Computed values

Within CHGNet 0.3.0 (machine-learned potential), ordered Cd0.25Zn0.75Se in No. 115 (+0.75% (110) biaxial strain) (remark: without LO-TO splitting) is found to have a highest zone-center phonon of 187 cm-1.
Within Stillinger-Weber (force field), HgZn3SeTe3 in R3m (at 2 GPa) is found to have a volume of 27.1 Å³/atom.
TiS2 in No. 60 was studied in HSE06, where its computed smallest direct gap equals 1.157 eV.
Within LDA, Na2MnSnCl6 in No. 146 (in the unit cell of Na2MnSnBr6) is found to have a magnetic moment of 0.50 μB/atom.
Within SCAN0, CsCaP in No. 129 (+1% (001) biaxial strain) is found to have a computed smallest direct gap of 3.425 eV.
ordered GaP0.75As0.25 in No. 156 (-1% (11-20) biaxial strain) was studied in PBEsol, where its energy relative to the unstrained cell equals 2.307 meV/atom and its mean in-plane stress, positive in tension equals -1.801 GPa.
In6NP2As3 in P3m1 (+2% biaxial strain in the (0001) plane, other dimensions held) was studied in PBEsol, where its energy relative to the unstrained cell equals 8.796 meV/atom and its mean in-plane stress, positive in tension equals 2.709 GPa.
Within PBEsol, ordered Mg0.5Hg0.25Zn0.25S in No. 156 is found to have an elastic constant C13 of 44.55 GPa, an elastic constant C33 of 104.0 GPa, an elastic constant C44 of 16.58 GPa, a Poisson's ratio (Hill average) of 0.358, a longitudinal speed of sound in a polycrystal of 4.620 km/s and a transverse speed of sound in a polycrystal of 2.173 km/s.
ScNbMoGa in No. 99 (+1% equibiaxial strain in (110), other strain components zero) was studied in HSE06, where its lowest optical phonon at the zone centre (negative if imaginary) equals 87.67 cm⁻¹.
Within HSE06, Zn2AsBr in I-42d (on the lattice of Zn2PBr) is found to have a computed smallest direct gap of 2.421 eV.
CuAu-type NiPt was studied in r2SCAN (remark: without LO-TO splitting), where its highest zone-center phonon equals 235 cm-1.
elpasolite Cs2KScCl6 was studied in HSE06, where its computed band gap equals 5.71 eV.
Within PBEsol, CaMg2CdO4 in No. 65 (+1.5% (001) biaxial strain) is found to have a computed smallest direct gap of 2.742 eV.
Within EAM (force field), MgTiAuAg in F-43m is found to have a longitudinal speed of sound in a polycrystal of 4.103 km/s, a transverse speed of sound in a polycrystal of 1.624 km/s and an elastic Debye temperature of 207.6 K.
Within r2SCAN, AlBAs2 in P-4m2 (+1.5% biaxial strain in the (001) plane, other dimensions held) is found to have an energy relative to the unstrained cell of 5.503 meV/atom and a mean in-plane stress, positive in tension of 3.150 GPa.
Within PBEsol, Ba2SrAs2 in No. 164 is found to have an elastic constant C33 of 46.61 GPa, an elastic constant C44 of 19.08 GPa, a Poisson's ratio (Hill average) of 0.327, a longitudinal speed of sound in a polycrystal of 3.267 km/s, a transverse speed of sound in a polycrystal of 1.656 km/s and an elastic Debye temperature of 168.6 K.
trigonal BaSi2 in No. 164 (at a pressure of 6 GPa) was studied in r2SCAN, where its volume equals 23.3 Å³/atom. In the lab, BaSi2 (P-3m1) at ambient pressure shows a volume of 25.20 Å³/atom (diffraction).
Within MACE-MPA-0 (machine-learned potential), GaAl2N3 in No. 71 (-0.75% (010) biaxial strain) is found to have an energy relative to the unstrained cell of 1.079 meV/atom and a mean in-plane stress, positive in tension of -2.648 GPa.
Hf3SiO8 in No. 121 (in the unit cell of Hf3GeO8) was studied in r2SCAN (remark: without LO-TO splitting), where its highest zone-center phonon equals 834 cm-1.
Cs2SrH4 in No. 139 was studied in PET-MAD-S 1.6+D3(BJ) (machine-learned potential), where its volume equals 25.7 Å³/atom.
ordered Sn0.5Si0.5O2 in No. 65 was studied in LDA (VWN), where its computed smallest direct gap equals 2.144 eV.
Within PBEsol, Mg4NiRh in Cmmm (-3% biaxial strain in the (010) plane, other dimensions held) is found to have a density of states within about 0.2 eV of the Fermi level of 0.373 states/eV per atom.
Within PBEsol, TaNiGe in P-62m is found to have a computed band gap of 0.00 eV.
TiPtNiZn in No. 119 (-2.25% strain applied along the [100] axis) was studied in MGGAC (remark: doubtful: the average over energy may be far from the value at the Fermi level itself, and can even change the other way), where its density of states within about 0.2 eV of the Fermi level equals 0.496 states/eV per atom.